Computed values

| Compound | Space group | System | Method | Remark | Result | observed |
|---|---|---|---|---|---|---|
| Zn2SSe(10-10) slab | P63mc, no. 186 | 16.8 Å film | PBE0@PBE | - | computed smallest direct gap 3.377 eV | - |
| InGaN2 | R3m | neutral In-on-Ga antisite, 28-atom cell | PBEsol | - | mean outward shift of the defect site's first shell of neighbours 0.162 Å; largest shift of a host atom 0.162 Å | - |
| TiPdSi2(1 0 0) slab | Pmn21, no. 31 | 7.8 Å film | PET-MAD-S 1.6 (machine-learned potential) | - | surface energy 1.42 J/m² | - |
| BiSb3Se3Te3 | - | atomically thin sheet | PBEsol | doubtful | ionization potential 4.98 eV | - |
| Ga3PO7 | R3m, no. 160 | neutral vacancy on the Ga sublattice, 33-atom cell | LDA | - | mean outward shift of the defect site's first shell of neighbours 0.057 Å; largest shift of a host atom 0.318 Å | - |
| 2H-WS2 | P63/mmc, no. 194 | - | LDA (VWN) | - | computed smallest direct gap 1.740 eV | smallest direct gap = 1.97 eV (spectroscopic ellipsometry) |
| Ga2TeSe | P-3m1, no. 164 | atomically thin sheet, 2 layers | HSE06@PBE | - | computed band gap 1.60 eV | GaTe0.5Se0.5 (alloy, monoclinic, C2/m): band gap = 1.8 eV (nanostructure, photoluminescence) |
| tetragonal FeTe | - | atomically thin sheet, 1 layer | r2SCAN+rVV10 | doubtful | work function 4.84 eV | FeTe (P4/nmm): work function = 4.43 eV (film, 10 layers, (001) face, UPS) |